Simulation summary

* inverse perovskite Ba3OPb: DFT-r2SCAN volume per atom 33.1 A^3/atom; vs observed: volume = 32.54 Å³/atom (diffraction)
* cubic InLi2Sb (#225): r2SCAN+rVV10 volume per atom 20.7 A^3/atom
* trigonal BiSbTe2 (#156): DFT-r2SCAN D_calc 6.94 g/cm³, energy relative to competing phases 10 meV per atom, atomization energy per atom 2.53 eV/atom, density of states at the Fermi level 0.02 per eV per atom
* LiAgBr2 (Pmc21): r2SCAN+rVV10 potential well depth ΔE of the polar state -20.3 meV per atom, barrier height ΔE for switching the polarization from +P to −P 26.4 meV per atom
* cubic H3PtY (#221): DFT-PBEsol total magnetic moment per atom 0.00 Bohr magnetons per atom
* monoclinic Cs2O5S2 (#15), gap: G0W0: the Bethe-Salpeter equation (on r2SCAN's bands) lowest singlet exciton binding energy from the Bethe–Salpeter equation 2.371 eV, energy offset ΔE of the lowest optically bright exciton from the lowest singlet state 142 meV, offset above S1 of the lowest singlet exciton that is not optically dark 142 meV, total oscillator strength f_tot of the first bright exciton 1.22 per nm³, oscillator strength f of the lowest-energy bright exciton, maximized over light polarization 3.7 per nm³, exciton singlet–triplet splitting 1165.0 meV
* antifluorite Mg2Sn, start: HSE06: GW (G0W0@HSE06) calculated electronic band gap 0.48 eV; vs observed: band gap = 0.33 eV (antifluorite, 0 K)
* orthorhombic BaCu4Te3 (#63): DFT-r2SCAN calculated electronic band gap 0.00 eV
* rhombohedral Cr2O3 (#167): r2SCAN+U+rVV10 volume per atom 9.6 A^3/atom; vs observed: volume = 9.62 Å³/atom (diffraction)
* Cs4NaBi2 (R-3m): r2SCAN+rVV10 E_form -0.52 eV/atom
* LiMgBe4 (F-43m): DFT-r2SCAN phonon-limited resistivity at 300 K along the most conductive direction (r2SCAN) 6.86 μΩ-cm, resistivity ratio of the least conductive to the most conductive direction at the r2SCAN level 1, ρph(77 K) from Ziman's formula with r2SCAN 0.13 μΩ-cm, temperature coefficient of the phonon-limited resistivity at 300 K 0.54 % per K, Drude relaxation time at 300 K (r2SCAN) 19.0 fs, unscreened plasma frequency ωp from the r²SCAN functional 6.13 eV
* hexagonal BeLiP (#187): DFT-HSE06 calculated electronic band gap 0.00 eV
* rhombohedral BiO6Rb2Re (#160): DFT-HSE06 calculated electronic band gap 3.69 eV
* tetragonal La2O4Te3Th2 (#139), temperature: 300: Boltzmann equation in PET-MAD, on a structure that the potential relaxed and DFT didn't MLIP-BTE fraction of phonon thermal conductivity arising from intermode tunneling at 300 K 2 %, relative contribution of four-phonon processes to the scattering of heat-carrying modes at 300 K, from the Boltzmann transport equation with a machine-learned potential 6 %, Λ50 at 300 K (phonon BTE, MLIP) 28.0 nm
* trigonal Br2Hg (#164): DFT-HSE06 calculated electronic band gap 2.65 eV; vs observed: Br2Hg (Cmc21): band gap = 3.5 eV (end member of Hg(Br,I)2 series)
* monoclinic Bi4HgP2 (#12): r2SCAN+rVV10 volume per atom 29.8 A^3/atom